At the SCC-DFTB (tight binding) level, 3C-silver (111) (9.6 Å film) shows an average DOS within approximately ±0.2 eV of the Fermi level of 0.360 states/eV per atom.

At the r2SCAN+rVV10 level, orthorhombic Na2Se2S [Cmc21, orthorhombic] shows a hole eff. mass (directional harmonic avg.) of 1.263 m₀ and a ΔH_mix relative to Na2S3 (Cmc21) and Na2Se3 (Cmc21) of 29.11 meV atom⁻¹.

According to HSE06@PBE, a neutral Ga(Al) center in orthorhombic ordered Ga0.5Al0.5N [C222, orthorhombic] (under -0.5% of biaxial strain in the (110) plane ({100} on the underlying cubic axes), 32-atom cell) has a calculated largest gap near E_F of 3.882 eV and a calculated HOMO-LUMO gap of 3.882 eV.

At the MACE-MPA-0 (machine-learned potential) level, orthorhombic Pt3SiGe [Cmcm, orthorhombic] shows a Hill shear modulus of 55.50 GPa, a Young's modulus E in the Hill approximation of 151.1 GPa, a highest zone-center phonon frequency of the computed cell of 334.4 cm-1, a ΔH_mix relative to Pt3Ge2 (Cmcm) and Pt3Si2 (Cmcm) of -14.35 meV atom⁻¹, a Poisson's ratio from the Hill-averaged bulk and shear moduli of 0.362 and an isotropic aggregate V_P of 4.229 km s⁻¹.

At the DFT-PBEsol level, a neutral V(O) center in cubic ordered KTa0.5Nb0.5O3 [Fm-3m, cubic] (30-atom cell, from the pure elements) shows a defect formation energy of 5.81 eV.

At the DFT-PBE level, a neutral V(Al) center (next to 8 Al, 2 Ta and 2 Ti) in orthorhombic TiTaNbAl9 [Fmm2, orthorhombic] (36-atom cell) shows an average DOS within approximately ±0.4 eV of the Fermi level of 0.393 states/eV per atom.

At the MACE-MPA-0 (machine-learned potential) level, a neutral Cs(Tl) center in tetragonal CsTlClI [P4mm, tetragonal] (32-atom cell, from the pure elements) shows a defect formation energy of -1.54 eV.

According to DFT-PBE, a neutral As-on-Ga antisite (site 3 of 5) in Ga5AlAs6 [P1] (24-atom cell, from the pure elements) (remark: doubtful: it includes the strain energy of another functional's geometry) has a defect formation energy of 1.98 eV.

According to PET-MAD-S 1.6 (machine-learned potential), tetragonal YScN2 [P4/mmm, tetragonal] has a second-order elastic constant C44 of 138.1 GPa, a Poisson's ratio from the Hill-averaged bulk and shear moduli of 0.172, an isotropic aggregate V_P of 8.187 km s⁻¹, an aggregate shear-wave velocity V_S of 5.154 km s⁻¹ and an elastic Debye temperature θ_D of 715.7 K.

According to DFT-PBEsol, the (11-20) surface of CdSiN2 [R3m] (4.7 Å film) has a CBM depth below vacuum of 4.66 eV.

According to HSE06@PBE, a nanosheet of rhombohedral ordered MoSe1.75S0.25 [R3m, rhombohedral] (2 layers) has a calculated band gap E_g of 1.66 eV.

At the DFT-PBE level, hexagonal KMo3Te3 (0001) [P63/m, hexagonal] (9.1 Å film) shows a CBM depth below vacuum of 3.97 eV.

At the MS2 level, a sheet of Bi2Te3 [R-3m] (2 layers) shows an ionization energy of 5.07 eV. Experimentally, Bi2Te3 (R-3m) has an ionisation energy of 5.3 eV (photoemission threshold).

At the DFT-PBEsol level, a Nb(Zr) center in rhombohedral Zr2CN [R-3m, rhombohedral] (1 in 14) shows a lattice parameter along the a axis of 3.250 angstrom, a unit-cell parameter c of 15.97 angstrom, an average distance from the dopant site to its 6 nearest neighbors of 2.270 angstrom and a per-atom volume change ΔV/V_0 of -0.962 %.

According to PBE0@PBE, rhombohedral ordered Cd0.5Hg0.5S (11-20) [R3m, rhombohedral] (8.4 Å film) has a calculated lowest direct band-gap energy E_dir of 2.616 eV.

According to PET-OMAD-S (machine-learned potential), the (110) surface of LiCuO [I4/mmm] (18.1 Å film) has a surface energy per unit area of 0.42 J m⁻².

At the DFT (LDA) level, a neutral V(Hf) center in trigonal HfNbN2 [P-3m1, trigonal] (32-atom cell) shows an average outward displacement of the defect's nearest neighbors of 0.065 angstrom and a max. displacement of host atoms of 0.069 angstrom.

At the DFT-PBEsol level, orthorhombic ordered Na0.5Li0.5CrF4 [Immm, orthorhombic] shows a bulk elastic modulus of 48 GPa.

According to PET-MAD-S 1.6+D3(BJ) (machine-learned potential), a nanosheet of rhombohedral BiSbSe3 [R3m, rhombohedral] (1 layer) has an energy of cleavage of 0.36 J m⁻².

According to DFT-PBE, the (10-10) surface of HfZr2CN2 [P-3m1] (5.6 Å film) has an average DOS within approximately ±0.2 eV of the Fermi level of 0.562 states/eV per atom.

According to PBEsol+D3, orthorhombic InGaAlSb3 (100) [Imm2, orthorhombic] (4.4 Å film) (remark: doubtful: it includes the strain energy of another functional's geometry) has a surface energy per unit area of 0.60 J m⁻².

At the rev-vdW-DF2 level, orthorhombic ordered W0.5Mo0.5 (100) [Cmmm, orthorhombic] (7.9 Å film) shows a calculated band gap E_g of 0.00 eV.

According to PBEsol+D3, a nanosheet of alpha-tin monoxide [P4/nmm, tetragonal] (2 layers) has a calculated band gap E_g of 0.95 eV. In the lab, SnO (P4/nmm) shows an optical gap of 4.2 eV (nanostructure, 1 layer, electron energy-loss onset).

At the DFT-PBE level, a Bi(Zr) center in hexagonal Mg2Zr3O8 [P63mc, hexagonal] (1 in 6) (remark: doubtful) shows a net spin magnetisation per cell of 0.124 Bohr magnetons and a largest on-site spin moment of 0.023 Bohr magnetons.